Calculated properties

Cd2Zn2S3Se in P3m1, +1.5% biaxial strain in the (0001) plane; DFT-PBEsol; a-axis lattice constant 4.042 Å; c-axis lattice parameter 26.09 Å; mass density 4.774 g/cm³; average nearest-neighbour interatomic distance 2.409 Å; shortest S–neighbor distance in the first coordination shell 2.311 Å; longest S–neighbour distance in the first coordination sphere 2.511 Å
Pd5In3 in Pbam, +1% biaxial strain in the (010) plane, other dimensions held; DFT-PBE; average nearest-neighbour interatomic distance 2.780 Å; shortest Pd–neighbor distance in the first coordination shell 2.737 Å; longest Pd–neighbour distance in the first coordination sphere 3.405 Å
tetragonal Ti2N2O in I4/mmm; DFT-PBE; volume 14 A^3/atom
Ti3SiO8 in Cmmm; DFT-PBEsol; calculated energy band gap 1.5 eV
monoclinic KNaMnSb in P2_1/m; DFT-PBE; volume 32 A^3/atom
orthorhombic ZrTiN2I2 in Pmm2, -0.8% [100] uniaxial strain; PBE+D2; calculated lowest direct band-gap energy E_dir 0.368 eV
monoclinic LaScSi2O7 in C2, biaxially strained by +1.6% in the (010) plane; DFT-PBE; volume 13 A^3/atom
monoclinic Ge2SiN4 in Pm, +1.2% [001]/[010] shear strain; DFT-PBEsol; conduction-band effective mass 0.33 m₀
cadmoselite (CdSe), biaxially strained by -0.75% in the (0001) plane; DFT-PBEsol; a-axis lattice constant 4.263 Å; c-axis lattice parameter 7.061 Å; mass density 5.719 g/cm³; average nearest-neighbour interatomic distance 2.621 Å; shortest Cd–neighbor distance in the first coordination shell 2.621 Å; longest Cd–neighbour distance in the first coordination sphere 2.630 Å [expt.: unstrained CdSe (cadmoselite, wurtzite type, P63mc): density = 5.66 g/cm³ (X-ray density); unstrained CdSe (wurtzite, P63mc): a = 4.3, c = 7.01 Å (300 K)]
sphalerite (ZnS); GW (G₀W₀@PBE); calculated lowest direct band-gap energy E_dir 3.377 eV [expt.: band gap = 3.54 eV (sphalerite, 298 K)]
orthorhombic Ag8S in Immm, Imm2 starting structure; DFT-r2SCAN; formation energy 0.1 eV/atom
orthorhombic MnPbO4 in Cmmm; mBJ; conduction-band effective mass 0.24 m₀
trigonal LaScO3 in P3m1; DFT-r2SCAN; calculated lowest direct band-gap energy E_dir 4.248 eV [expt.: LaScO3 (Pnma): band gap = 6.0 eV (onset of optical conductivity)]
trigonal Ti3Hf3Al2C4 in P-3m1, in the Ti3Nb3Al2C4 lattice; rSCAN; density of states within about 0.4 eV of the Fermi energy 0.250 states/eV per atom
c-BN; PBEsol+D3(BJ); volume 6 A^3/atom [expt.: volume = 5.91 Å³/atom (diffraction)]
orthorhombic B5N2As3 in Imm2, pressurized to 12 GPa; PET-OMat-S (machine-learned potential); volume 10 A^3/atom
rhombohedral KNbO3 in R3m; SevenNet-0 (machine-learned potential); formation energy -2.5 eV/atom [expt.: KNbO3 (orthorhombic perovskite, Amm2): formation enthalpy = -1336 kJ/mol (powder, 298 K, oxide melt solution calorimetry with thermochemical cycle)]
Cd2InAlO5 in P63/mmc; MACE-MPA-0 (machine-learned potential); C44 23.14 GPa; Voigt-Reuss-Hill Poisson ratio ν_VRH 0.379; polycrystalline longitudinal elastic wave velocity vl 5.350 km s⁻¹; vt (polycrystal) 2.358 km s⁻¹; Debye temperature from elastic constants 331.8 K
WMoSe4, ultrathin sheet, biaxial in-plane strain ε = +2.4%; SevenNet-0 (machine-learned potential); energy relative to the unstrained structure 14.70 meV per atom; mean in-plane 2D stress (positive = tensile) 2.941 N/m
rhombohedral Y3GaO6 in R3; DFT-PBE; mass density 5.346 g/cm³; average nearest-neighbour interatomic distance 2.116 Å; a-axis lattice constant 5.627 Å; c-axis lattice parameter 14.70 Å; ⟨d⟩ from the Y site to its 6 NNs 2.296 Å
trigonal In3GaSe3S in P3m1, +2.4% (0001) biaxial strain, out-of-plane dimension fixed; DFT-r2SCAN; calculated lowest direct band-gap energy E_dir 0.535 eV
TiTa2NbC4 in P2/m; PET-MAD-S 1.6 (machine-learned potential) (remark: without LO-TO splitting); highest-frequency Γ mode without LO–TO splitting 678 cm⁻¹
trigonal InGaP2 in P3m1; DFT-PBEsol; formation energy -0.3 eV/atom
Al3GaO6 in Cm, +4.5% biaxial strain in the (010) plane; DFT-PBE; longest O–neighbour distance in the first coordination sphere 2.159 Å; ε⊥ (normal to the (010) plane) -1.819 %